First-principles data

Measurements on unstrained GeSe (Pnma) find a smallest direct gap of 1.15 eV (single crystal, room-temperature absorption). DFT (LDA) predicts that alpha-GeSe [Pnma] (+1% uniaxial strain along [010], other dimensions held) has a calculated minimum direct band gap of 0.865 eV.
r²SCAN+D3(BJ) predicts that ZrSnSe4 [P2/m] has a ρ_calc of 5.581 g/cm³, an average nearest-neighbor distance ⟨d_NN⟩ of 2.687 Å, a lattice constant a of 6.165 Å, a unit-cell edge length b of 3.795 Å, a unit cell dimension c of 6.690 Å and a β (conventional cell) of 91.85 degrees.
hybrid DFT (HSE06) predicts that Na2CuPS4 [I-42m] has a ρ_calc of 2.523 g/cm³, an average nearest-neighbor distance ⟨d_NN⟩ of 2.261 Å, a lattice constant a of 5.310 Å, a unit cell dimension c of 12.55 Å and an avg. NN distance at the P site (4 neighbors) of 2.054 Å.
DFT (r2SCAN) predicts that Pd3PtPb4 [Pm] has a formation energy from the elements of -0.29 eV atom⁻¹.
In the lab, LaGaO3 (Pnma) shows a static permittivity of 27 (by microwave measurement, on a polycrystal). DFT-PBEsol predicts that orthorhombic perovskite lanthanum gallate (biaxially strained by +1.5% in the (001) plane) has a total (electronic + ionic) dielectric constant of 28.0.
DFT (r2SCAN) predicts that HgZn2Te3 [C2221] (remark: without LO-TO splitting) has a maximum zone-center phonon frequency (no LO-TO splitting) of 183 cm^-1.
DFT-PBEsol gives ScHfZnCd [P4mm] a volume of 19.1 A^3/atom.
hybrid DFT (HSE06) predicts that nickel trialuminide [C2/m] (under uniaxial strain of -1% in the [100] direction) (remark: doubtful: it relaxed to a cell whose proportions differ from the given one's by over 8%) has an average DOS within approximately ±0.2 eV of the Fermi level of 0.267 states/eV per atom, a Fermi velocity averaged over the Fermi surface of 9.864 10⁵ m/s, an E_strained − E_unstrained of 1.001 meV/atom and a tension-positive uniaxial stress of -2.263 GPa.
DFT (r2SCAN) gives BaAgAuGa2 [Imm2] a formation energy from the elements of -0.49 eV atom⁻¹.
SCAN+rVV10 gives CaBi2ZrO6 [R-3] a formation energy from the elements of -2.40 eV atom⁻¹.
DFT-PBEsol predicts that Cd3HgS3Se [Amm2] has a volume of 25.7 A^3/atom.
PET-MAD-S 1.6 (machine-learned potential) gives TiTaZnC [R3m] a volume of 13.7 A^3/atom.
PET-OMAD-S (machine-learned potential) gives Ti5Ir [P4/mmm] an elastic modulus C44 of 68.62 GPa, an isotropic Poisson ratio (VRH) of 0.339, a polycrystalline P-wave velocity of 4.906 km/s, a transverse elastic wave velocity in the polycrystal of 2.424 km/s and a Debye temperature from elastic constants of 322.6 K.
PET-OMAD-S (machine-learned potential) gives ZrMgSi [P-6m2] (remark: doubtful: it relaxed to a cell whose proportions differ from the given one's by over 8%) a G_VRH of 55.73 GPa, an E_VRH of 140.6 GPa, an elastic modulus C11 of 176.8 GPa, an elastic modulus C12 of 64.65 GPa, an elastic modulus C13 of 71.08 GPa and an elastic modulus C33 of 126.4 GPa.
PET-OMAD-S (machine-learned potential) predicts that Cd8Se3Te5 [P3m1] has a formation energy from the elements of -0.43 eV atom⁻¹.
SevenNet-0 (machine-learned potential) gives antiperovskite Gd3AlC (biaxially strained by -2.4% in the (001) plane) a lowest zone-center optical phonon frequency (negative if imaginary) of 49.25 cm^-1.
HISS+SOC predicts that BaAgGa6 [P4/mmm] has a volume of 21.0 A^3/atom.
DFT-PBEsol gives Zn3SSe2 [P3m1] (remark: without LO-TO splitting) a maximum zone-center phonon frequency (no LO-TO splitting) of 328 cm^-1.
r²SCAN+D3(BJ) gives Ca2GaAl [R3m] (at the lattice parameters of Ba2GaAl) (remark: doubtful: differences from other cells or methods may come from unequal k-meshes, smearings or other settings; without LO-TO splitting) a maximum zone-center phonon frequency (no LO-TO splitting) of 301 cm^-1.
r²SCAN-L predicts that MnFeAl2 [P4/mmm] (biaxially strained by +1% in the (100) plane) has an average DOS within approximately ±0.2 eV of the Fermi level of 0.675 states/eV per atom, a Fermi velocity averaged over the Fermi surface of 2.785 10⁵ m/s, an electron spin polarization in an energy window around E_F of -57.89 % and a largest single-site spin moment (m_max) of 2.376 Bohr magnetons.
hybrid DFT (HSE06) gives MoCoRh5Ge [Pmmm] an average DOS within approximately ±0.2 eV of the Fermi level of 0.421 states/eV per atom.
DFT-PBEsol predicts that Ta3Mn3Ir3Al2Tl [Imm2] (remark: without LO-TO splitting) has a maximum zone-center phonon frequency (no LO-TO splitting) of 324 cm^-1.
DFT-PBEsol gives Na2Ag3Br5 [C2/m] (remark: without LO-TO splitting) a maximum zone-center phonon frequency (no LO-TO splitting) of 167 cm^-1.
HSE12 gives Ti2Sn [P63/mmc] (+1.5% biaxial strain in the (0001) plane) a lowest zone-center optical phonon frequency (negative if imaginary) of -95.83 cm^-1.
DFT-PBEsol predicts that Ge2STe [Cm] has a volume of 22.8 A^3/atom.
HSE06+D3(BJ) gives Pd3SeS5 [R3] a formation energy from the elements of -0.32 eV atom⁻¹.
DFT-PBEsol gives CsErS2 [R-3m] (biaxially strained by -2.4% in the (0001) plane) a magnetic moment of 0.75 μB/atom.
hybrid DFT (HSE06) predicts that CaMg2AsSb [P3m1] (remark: doubtful: it includes the strain energy of another functional's geometry) has a formation energy from the elements of -0.94 eV atom⁻¹.
DFT (LDA) gives Ti4C3N [Cmmm] a volume of 9.5 A^3/atom.
As measured, GaN (P63mc) has a volume of 11.52 Å³/atom (diffraction). Stillinger-Weber (force field) gives alpha-gallium nitride a volume of 11.5 A^3/atom.
DFT-PBEsol predicts that Ru2RhCo [P2/m] has a formation energy from the elements of 0.14 eV atom⁻¹.
DFT (r2SCAN) gives VRh [Pm-3m] an average DOS within approximately ±0.2 eV of the Fermi level of 1.138 states/eV per atom, a Fermi velocity averaged over the Fermi surface of 3.317 10⁵ m/s, an electron spin polarization in an energy window around E_F of 76.74 % and a largest single-site spin moment (m_max) of 1.588 Bohr magnetons.